First-principles data

MgTe2O5 (Pbcn) by HSE06 hybrid DFT -> unit-cell edge length a 7.309 Å, unit cell dimension b 10.734 Å, lattice constant c 5.970 Å; vs lab value: a = 7.239, b = 10.658, c = 5.988 Å (295 K, diffraction, on the paper's own axes)
Heusler Ni2HfAl by GGA-PBE -> unit-cell edge length a 6.095 Å; vs lab value: a = 6.081 Å (Cu2MnAl type)
perovskite MgNi3C by revPBE+D3 -> unit-cell edge length a 3.762 Å; vs lab value: a = 3.811 Å (cubic antiperovskite)
Tl4PbTe3 (I4/mcm) by r²SCAN-L -> unit-cell edge length a 9.005 Å, lattice constant c 13.411 Å; vs lab value: a = 8.856 Å (tetragonal)
CsLaP4O12 (P21) by vdW-DF3-opt2 -> unit-cell edge length a 7.241 Å, unit cell dimension b 9.319 Å, lattice constant c 8.838 Å, angle β between lattice vectors a and c 99.37 deg
FeSi-type OsSi (P213) by BLYP -> unit-cell edge length a 4.896 Å; vs lab value: a = 4.729 Å (cubic)
PbB4O7 (Pmn21) by rev-vdW-DF2 -> unit-cell edge length a 10.881 Å, unit cell dimension b 4.472 Å, lattice constant c 4.264 Å; vs lab value: a = 10.86, b = 4.463, c = 4.251 Å (293 K, diffraction, on the paper's own axes)
La10OSe14 (I41/acd) by vdW-DF3-opt2 -> unit-cell edge length a 15.868 Å, lattice constant c 20.955 Å; vs lab value: a = 15.888, c = 21.014 Å (153 K, diffraction)
cubic InAs (F-43m) by revPBE+D3 -> unit-cell edge length a 6.088 Å; vs lab value: a = 6.059 Å (zincblende)
L12 TaRh3 by HSE06+D3 -> unit-cell edge length a 3.803 Å; vs lab value: a = 3.86 Å
NH6AsO4 (I-42d) by HSEsol -> unit-cell edge length a 7.450 Å, lattice constant c 8.087 Å; vs lab value: a = 7.694, c = 7.718 Å (tetragonal, paraelectric)
delafossite AgGaO2 (R-3m) by LAK -> unit-cell edge length a 3.034 Å, lattice constant c 18.854 Å; vs lab value: a = 2.989, c = 18.523 Å (3-layer polytype, powder XRD)
Rh2VSn (I4/mmm) by AM05 -> unit-cell edge length a 4.008 Å, lattice constant c 7.334 Å; vs lab value: a = 4.062, c = 7.291 Å (diffraction)
rock-salt CaSe (Fm-3m) by SCAN -> unit-cell edge length a 5.922 Å; vs lab value: a = 5.91 Å (rocksalt)
chalcopyrite ZnGeP2 (I-42d) by r²SCAN+D3 -> unit-cell edge length a 5.419 Å, lattice constant c 10.676 Å; vs lab value: a = 5.467, c = 10.715 Å (chalcopyrite)
ThOS (P4/nmm) by HSE06 hybrid DFT -> unit-cell edge length a 3.956 Å, lattice constant c 6.751 Å; vs lab value: a = 3.963, c = 6.747 Å (tetragonal)
InSb2Se4Br (C2/m) by PBE0 -> unit-cell edge length a 21.501 Å, unit cell dimension b 4.004 Å, lattice constant c 12.511 Å, angle β between lattice vectors a and c 120.38 deg; vs lab value: a = 20.772, b = 4.002, c = 11.939 Å (293 K, X-ray diffraction, on the paper's own axes)
half-Heusler TiCoSn by vdW-DF3-opt2 -> unit-cell edge length a 5.903 Å; vs lab value: a = 5.997 Å (C1_b half-Heusler, 298 K)
rock-salt LaSe (Fm-3m) by HSE06+D3 -> unit-cell edge length a 5.976 Å; vs lab value: a = 6.066 Å (NaCl type)
diaspore (AlO(OH)) (Pnma) by GGA-PBEsol -> unit-cell edge length a 9.420 Å, unit cell dimension b 2.847 Å, lattice constant c 4.368 Å; vs lab value: a = 9.425, b = 2.845, c = 4.401 Å (diffraction, on the paper's own axes)
Ni2TaAl (Fm-3m) by AM05 -> unit-cell edge length a 5.914 Å; vs lab value: a = 5.949 Å (Cu2MnAl type)
KFeO2 (Pbca) by r²SCAN+U -> unit-cell edge length a 5.590 Å, unit cell dimension b 11.221 Å, lattice constant c 15.939 Å; vs lab value: a = 5.6, b = 11.26, c = 15.941 Å (320 K, neutron powder diffraction, on the paper's own axes)
cubic Y2O3 by revPBE+D3 -> unit-cell edge length a 10.601 Å; vs lab value: a = 10.603 Å (cubic)
o-LuFeO3 by GGA-PBEsol -> unit-cell edge length a 5.566 Å, unit cell dimension b 7.485 Å, lattice constant c 5.144 Å; vs lab value: a = 5.215, b = 5.554, c = 7.564 Å (orthorhombic perovskite, Pbnm setting, powder XRD, on the paper's own axes)